Crystal	Symmetry	Case	Method	Remark	Result	experimental value
rhombohedral Sr$_2$OSe	R$\bar{3}$m, rhombohedral	-	GW (G0W0 from PBE)	-	calculated smallest direct gap 3.550 eV	-
β-TaNO	P2$_1$/c, monoclinic	-	DFT-LDA	-	energy of formation -2.3 eV per atom	-
TaS2	-	sheet	r2SCAN meta-GGA	-	work function 6.0 eV	-
tetragonal silver copper sulfide (AgCuS)	P4/nmm, tetragonal	at a pressure of 8 GPa	SevenNet-0 (machine-learned potential)	-	volume 15 Å³ per atom	AgCuS (Pmc21) at ambient pressure: volume = 17.58 Å³/atom (13 K, diffraction)
monoclinic W$_3$MoS$_4$Se$_4$	Pm, monoclinic	uniaxial [010] strain of +0.75%	PET-MAD-S 1.6+D3(BJ) (machine-learned potential)	-	volume 19 Å³ per atom	-
B2NP	Pmm2	at 1.5 GPa	GFN1-xTB (tight binding)	doubtful	mean electron mass 0.53 electron masses	-
Ti3NiSi8	Pm-3m	-	GGA-PBE	-	density of states within about 0.4 eV of the Fermi level 0.653 states/eV per atom	-
monoclinic Zr$_2$Ti$_2$Si$_3$Ge	Pm, monoclinic	-	GGA-PBE	-	calculated band gap 0.0 eV	-
hexagonal lutetium ruthenium boride (LuRuB)	P$\bar{6}$2m, hexagonal	-2% (0001) biaxial strain	PET-OMAD-S (machine-learned potential)	-	volume 13 Å³ per atom	-
monoclinic cadmium manganese telluride (CdMnTe$_2$)	Cm, monoclinic	+0.75% (001) biaxial strain	PBEsol0	doubtful: the step to a band edge, which was taken from another method's bands, may not hold here	calculated band gap 2.7 eV	unstrained CdMnTe2 (alloy, F-43m): band gap = 2.2 eV (293 K, optical absorption edge)
orthorhombic calcium strontium titanium oxide (CaSrTi$_2$O$_6$)	Pmm2, orthorhombic	-1% (001) biaxial strain	r2SCAN meta-GGA	-	energy relative to the unstrained cell 2.287 meV/atom; mean in-plane stress, positive in tension -3.020 GPa	-
monoclinic W$_3$MoIr$_2$Cu$_2$ intermetallic	Pm, monoclinic	-	SevenNet-l3i5 (machine-learned potential)	-	energy of formation 0.0 eV per atom	-
monoclinic Na$_6$BiSbO$_8$	P2, monoclinic	-	PBE0@PBE	-	calculated smallest direct gap 3.631 eV	-
orthorhombic hafnium zirconium sulfide (HfZr$_3$S$_8$)	Amm2, orthorhombic	-	GGA-PBE	-	mean electron mass 0.20 electron masses	-
trigonal Hf$_4$S$_2$Se$_3$Te$_3$	P3m1, trigonal	uniaxial [1$\bar{1}$00] strain of -1%	PBE+D3(BJ)	-	lattice constant a 3.717 Å; lattice constant c 25.00 Å; density 7.710 g/cm³; mean distance to the nearest neighbour 2.666 Å; shortest distance from Hf to its first shell of neighbours 2.521 Å; longest distance from Hf to its first shell of neighbours 2.878 Å	-
orthorhombic Fe$_2$CoCu intermetallic	Cmcm, orthorhombic	-	GGA-PBEsol	-	density of states within about 0.4 eV of the Fermi level 0.811 states/eV per atom; spin polarisation near the Fermi level -34.58 %; largest spin moment on one atom 2.525 μB; energy relative to the Pmmm order -12.89 meV/atom	-